Simulation summary

Crystal; Space group; System; experiment; Method; Volume [Å3/atom]
monoclinic Li4 Po6 Sc5 Te4; C2/m; -; -; r2SCAN+rVV10; 28
La3Rh4Si4; I4/mmm; -; -; r2SCAN meta-GGA; 20
KCd2Zn2P3; R-3m; -; -; r2SCAN meta-GGA; 22
orthorhombic C2 Ni1 Sr1; Amm2; -; -; r2SCAN meta-GGA; 14
orthorhombic As1 Co1 Ta1; Pnma; -; -; r2SCAN meta-GGA; 14
orthorhombic Al1 Cs1 S4 Zn2; Ima2; -; -; r2SCAN+rVV10; 28
tetragonal Ga1 Nb4 Sn2 Ti1; I4/mcm; -; -; r2SCAN meta-GGA; 18
rock-salt ScSe; Fm3̄m; -; volume 20.09 Å³/atom (diffraction); r2SCAN+rVV10; 20
tetragonal Bi1 Li1 O2; P4/nmm; -; Bi1 Li1 O2 (Ibam): volume 14.51 Å³/atom (diffraction); r2SCAN+rVV10; 14
beta-PbO2; P42/mnm; -; volume 13.87 Å³/atom (diffraction); r2SCAN meta-GGA; 14
cubic Al4 Ca1 Sr1; F4̄3m; -; -; r2SCAN meta-GGA; 22
tetragonal Cu1 Hg3 Te4; I4̄2m; -; -; GGA-PBE; 33
cubic In2 Mg1 S4; Fd3̄m; -; volume 21.80 Å³/atom (diffraction); r2SCAN meta-GGA; 23
orthorhombic Mn2 O5 Sr2; Pbam; -; volume 12.58 Å³/atom (diffraction); r2SCANh; 12
orthorhombic Ge1 Pt1 Rh1; Pnma; -; -; r2SCAN meta-GGA; 15
Ca4CdO5; I4/m; -; -; r2SCAN meta-GGA; 14
hexagonal Ge1 Ni6 Si1 Sn2; P6̄m2; -; -; r2SCAN meta-GGA; 14
cubic K1 Pt3; Pm3̄m; without spin polarization; -; r2SCAN+rVV10; 17
orthorhombic Al2 H1 La2 O6; Fmm2; without spin polarization; -; r2SCAN meta-GGA; 10
Fe8Be4Si4H; Pm; no spin; -; r2SCAN meta-GGA; 9
tetragonal Be2 Ta3; P4/mbm; -; -; r2SCAN meta-GGA; 14
Ba3MgTe2S3; P63/mcm; -; -; r2SCAN+rVV10; 30
rhombohedral O8 S2 Si1; R3̄; -; -; r2SCAN+D4; 11
WO2Cl2; Cc; -; -; r2SCAN+rVV10; 21
fluorite EuF₂; -; -; volume 16.23 Å³/atom (diffraction); r2SCAN meta-GGA; 16
PrBS3; Pna21; -; volume 20.19 Å³/atom (298 K, diffraction); r2SCAN meta-GGA; 21
rhombohedral O12 Te1 Y6; R3̄; -; -; r2SCAN meta-GGA; 14
LiLu2Ru; Fm-3m; -; -; r2SCAN+rVV10; 19
orthorhombic Cs1 Li1 O2; Cmme; -; -; r2SCAN+rVV10; 15
D0a NbNi₃; -; -; volume 12.32 Å³/atom (diffraction); r2SCAN meta-GGA; 12
EuNi2Si2; I4/mmm; -; -; r2SCAN meta-GGA; 16
ThAs; Fm-3m; -; volume 26.62 Å³/atom (diffraction); r2SCAN meta-GGA; 27